(110) NaCl-type LiI surface, d$_{slab}$ = 10.5 Å by LDA (VWN) (remark: doubtful: it includes the strain energy of another functional's geometry) -> γ$_{surf}$ 0.30 J/m2
LaCoO$_{3}$ (R-3c, rhombohedral) by r2SCAN+rVV10 -> computed max. energy gap near E$_{F}$ 0.492 eV, computed energy gap between occupied and unoccupied states 0.492 eV [lab value: band gap 0.6 eV (rhombohedral distorted perovskite)]
CdHgGeSe$_{4}$ (I-4, tetragonal), Cd$_{\mathrm{Hg}}^{0}$ defect, 35-atom host supercell, chemical potentials taken from the elemental phases by HSE06 hybrid DFT (remark: doubtful: it includes the strain energy of another functional's geometry) -> defect formation enthalpy ΔH$_{f}$ -0.84 eV
(100) Ir$_{3}$Cu$_{4}$Al$_{3}$ surface (P2/m, monoclinic), d$_{slab}$ = 22.5 Å by vdW-DF-C09 (remark: doubtful: the cells may differ in a second way, such as a distortion that only some of them made, so their differences needn't come from the stated change) -> work function φ 4.49 eV
(001) Nb$_{2}$Ni$_{7}$ surface (C2/m, monoclinic), d$_{slab}$ = 5.9 Å by rMS-RPBEl (remark: doubtful: it includes the strain energy of another functional's geometry) -> γ$_{surf}$ 2.54 J/m2
LaCu$_{4}$P$_{3}$ (P4/mmm, tetragonal), C$_{\mathrm{P}}$ defect (4-fold site), 1 of 12 replaced by r2SCAN meta-GGA -> electronic density of states near the Fermi level (within about 0.4 eV) 0.339 states/eV per atom
Sc$_{3}$Pd$_{2}$AlGa$_{3}$ (P-6, hexagonal) by r2SCAN meta-GGA -> formation energy -0.80 eV/atom
LiBaAlF$_{6}$ (P312, trigonal) by vdW-DF-C09 -> computed smallest direct gap 7.174 eV
Fe$_{5}$Si$_{3}$ (Im-3m, cubic), Mn$_{\mathrm{Fe}}$ defect (next to 8 Fe), x_Mn = 10% by WC -> electronic density of states near the Fermi level (within about 0.4 eV) 0.540 states/eV per atom, DOS spin polarization near E$_{F}$ 41.49 %, net spin magnetisation per cell 6.881 Bohr magnetons, largest atomic spin magnetic moment 2.599 Bohr magnetons
2H-ScCuO$_{2}$ by DD-RSH-CAM -> computed max. energy gap near E$_{F}$ 4.693 eV, computed energy gap between occupied and unoccupied states 4.693 eV [lab value: ScCuO2 (phase not stated): optical gap 3.3 eV]
HgVO$_{3}$ (P-1, triclinic), 2D sheet, thickness 1 layer by DFT-LDA -> computed smallest direct gap 2.331 eV
cubic Laves phase PuRh$_{2}$, Pd$_{\mathrm{Rh}}$ defect, 1 of 16 replaced by TM (remark: doubtful: the cells may be in different spin or electronic states, so their differences needn't come from the stated change) -> electronic density of states near the Fermi level (within about 0.4 eV) 1.998 states/eV per atom, DOS spin polarization near E$_{F}$ 74.55 %, net spin magnetisation per cell 38.77 Bohr magnetons, largest atomic spin magnetic moment 5.058 Bohr magnetons
Cu2ZnSiSe4 (Pmn21), Fe substituting for Zn, 1 in 4 by PET-OMat-S (machine-learned potential) -> substitutional energy 1.30 eV
LaY$_{3}$Te$_{4}$ (Cmmm, orthorhombic), V$_{\mathrm{Te}}^{0}$ defect (next to 1 La and 5 Y), 48-atom host supercell, chemical potentials taken from the elemental phases by DFT (PBEsol) -> defect formation enthalpy ΔH$_{f}$ 3.52 eV
IrCuZnGa, thin (100)-oriented layer, ~10 Å thick, outermost Cu replaced by Ag by HSEsol -> work function φ 4.53 eV
HgBiAs, (11-20) film, about 8 Å thick by r2SCAN meta-GGA -> IP 4.53 eV